DFT results

CrAsSiO (Pmmn), ↑↓↑↓ spin order
functional: PBEsol+SOC
highest spin moment of any atom: 3.317 μB
largest orbital moment magnitude on any atom: 0.018 μB
energy relative to the ferromagnetically initialized state: -129.2 meV per Cr atom

SnAg$_4$Au$_5$ (P3m1)
functional: r2SCAN+SOC
electronic DOS in a window of about ±0.2 eV centered on the Fermi energy: 0.274 states/eV per atom

FeCuCaGe$_2$ (I-4m2)
functional: r2SCAN meta-GGA
remark: not the ground state
magnetic moment per atom: 0.6 μB/atom

RhCaAs (P4$_2$/mmc)
functional: r2SCAN-L
electronic DOS in a window of about ±0.2 eV centered on the Fermi energy: 0.698 states/eV per atom

L10 IrTi, uniaxial strain ε = -2.4% along [001]
functional: HSE06 hybrid DFT
electronic DOS in a window of about ±0.2 eV centered on the Fermi energy: 0.612 states/eV per atom
⟨v$_F$⟩: 5.469 10⁵ m/s
tension-positive uniaxial stress: -6.074 GPa

Ag$_2$MgSiTeSe$_3$ (Cc)
functional: r2SCAN meta-GGA
E$_{form}$: -0.4 eV per atom

AlLi$_3$La$_2$Ge$_4$ (P-4m2)
functional: r2SCAN meta-GGA
volumetric mass density: 5.270 g/cc
average nearest-neighbor distance: 2.669 Å
unit-cell parameter a: 4.243 Å
cell parameter along the c axis: 10.78 Å
average distance from the Ge site to the atoms in its nearest-neighbour shell: 2.563 Å

VMnRbF$_6$ (P312)
functional: HSE06 hybrid DFT
magnetic moment per atom: 0.8 μB/atom

SnCa$_4$GeSe$_6$ (C2/m)
functional: DFT-LDA
cell volume per atom: 24 Å3/atom

In2GaAlN4 (Amm2)
functional: B3PW91
theoretical E$_g$: 2.2 eV

ZnZrMg (P4/nmm)
functional: DFT (PBEsol)
electronic DOS in a window of about ±0.2 eV centered on the Fermi energy: 0.564 states/eV per atom
polycrystalline Young's modulus (Hill): 97.18 GPa
elastic constant C$_{11}$: 120.8 GPa
elastic constant C$_{12}$: 40.50 GPa
elastic constant C$_{13}$: 54.94 GPa
elastic constant C$_{33}$: 88.58 GPa

silver indium diselenide (P4$_2$/m), uniaxial strain ε = -1% along [100]
functional: HLE17
directional harmonic mean hole mass ⟨1/m$_h$*⟩⁻¹: 1.607 m0

Cu$_8$CaBaP$_4$ (C2/m)
functional: r2SCAN meta-GGA
theoretical E$_g$: 0.0 eV

PbHg2SeTe2 (I4/mmm)
functional: WC
theoretical E$_g$: 0.0 eV

Mg$_2$AsN$_3$ (Cmc2$_1$)
functional: AM05
remark: doubtful: it includes the strain energy of another functional's geometry
E$_{form}$: -0.5 eV per atom

Si$_2$CN$_4$ (Aea2), uniaxial strain ε = +1% along [010]
functional: DFT (PBEsol)
theoretical E$_g$: 4.3 eV

V$_3$WO$_8$ (P2/m)
functional: DFT-LDA
magnetic moment per atom: 0.3 μB/atom

CuTiB (R3m)
functional: LAK
theoretical E$_g$: 0.0 eV

Sn$_2$SeTe, nanosheet, strained -2.4% along both in-plane axes
functional: HSE06 hybrid DFT
VBM depth below vacuum: 3.9 eV

C$_4$H$_{12}$I$_4$N$_2$ (P-1), under an applied pressure of 6 GPa
functional: HSE06 hybrid DFT
lowest optical-branch frequency at the BZ center (negative for an imaginary mode): 53.13 cm⁻¹

barium rhodate (P6$_3$/mmc)
functional: TPSS
electronic DOS in a window of about ±0.2 eV centered on the Fermi energy: 0.563 states/eV per atom

AlLaMgO$_4$ (Aem2)
functional: SCAN
remark: doubtful: it includes the strain energy of another functional's geometry
E$_{form}$: -3.2 eV per atom

Mn$_2$Zr$_2$CSn$_2$ (I4/mmm), cell parameters taken from Mn$_2$Zr$_2$CGe$_2$
functional: HSE06 hybrid DFT
remark: doubtful: the run may have ended in a false, metastable or unconverged electronic or spin state
electronic DOS in a window of about ±0.2 eV centered on the Fermi energy: 0.368 states/eV per atom
spin polarization ratio near the Fermi energy: 3.94 %
highest spin moment of any atom: 1.874 μB

Co$_8$BC$_3$ (C2/m), (010)-layered antiferromagnetic order
functional: HSE06 hybrid DFT
remark: doubtful: it includes the strain energy of another functional's geometry
energy relative to the ferromagnetically initialized state: 1.53 meV per Co atom

Co$_{10}$TiTa (Pmmm)
functional: r2SCAN-L
remark: doubtful: it includes the strain energy of another functional's geometry
E$_{form}$: -0.1 eV per atom

TcCaF$_6$ (R-3)
functional: GAM
E$_{form}$: -2.7 eV per atom

CAl$_4$Cl$_6$O (R3m)
functional: HSE06+D3
theoretical E$_g$: 3.4 eV

AgNi$_4$Ir (P3m1)
functional: MACE-MPA-0 (machine-learned potential)
lowest optical-branch frequency at the BZ center (negative for an imaginary mode): 48.88 cm⁻¹

Mg$_2$BaSi$_2$O$_7$ (C2/c), (001) plane strained biaxially by +4.5%, remaining dimensions unchanged
functional: r2SCAN+SOC
theoretical E$_g$: 4.8 eV

C$_{20}$H$_8$S$_2$ (P2$_1$/c), under an applied pressure of 1.5 GPa
functional: DFT-LDA
remark: doubtful: the result may have an error that comes from the set-up or the analysis
electron effective mass m*: 7.50 m0

La2NiO4 (I4/mmm), +4.5% uniaxial strain along [001], other dimensions held
functional: r2SCAN meta-GGA
remark: not the ground state
magnetic moment per atom: 0.3 μB/atom

tetragonal SrSnO3 (I4/mcm)
functional: HSE06 hybrid DFT
theoretical E$_g$: 3.5 eV
measured: SrSnO3 (Pnma): band gap 3.88 eV (powder, optical absorption edge)